Simulation summary

SrMnO3 in P63mc
functional: r2SCAN+U
distance to the next valence band of its spin: 0.24 eV

Cu2AgZn8 in C2/m
functional: r²SCAN
resistivity times mean free path along worst axis: 11.9 ×10⁻¹⁶ Ω m²

Pr5Si4 in P41212
functional: r²SCAN
volume: 27.1 Å³ per atom
experiment: volume 25.97 Å³/atom (diffraction)

Sc2IrAg in Fm-3m
functional: r²SCAN
states at Fermi level with spin-orbit coupling: 0.45 per eV per atom

WTe2 in R3m
functional: r2SCAN+rVV10 shifted to the HSE06 gap
calculated onset above band gap: 0.08 eV
onset of direct absorption at 10 per μm: 1.49 eV
direct absorption at 589 nm: 22 per μm
efficiency of an ideal solar cell 0.5 μm thick by direct absorption: 30.2 %

Y3Ir2PdIn3 in P-62m
functional: r²SCAN
unscreened plasma energy of free electrons: 3.92 eV
least unscreened plasma energy over polarisations: 3.12 eV
lowest plasmon: 13.74 eV
sunlight absorbed by an opaque piece: 41 %
daylight through a 10 nm film: 27 %
width of hyperbolic range: 0.00 eV

NiAu2GaO6 in C2/c
functional: r2SCAN+U
electrons per atom (filled shells, Ga 4p): 0.7
band centre from the valence band top (filled shells, Ga 4p): -4.25 eV
electrons per atom (filled shells, O 2p): 4.9
band centre from the valence band top (filled shells, O 2p): -3.41 eV

Y5Pt2Au in I4/mcm
functional: r²SCAN
resistivity times mean free path along worst axis: 27.3 ×10⁻¹⁶ Ω m²
spin polarisation of current: -1 %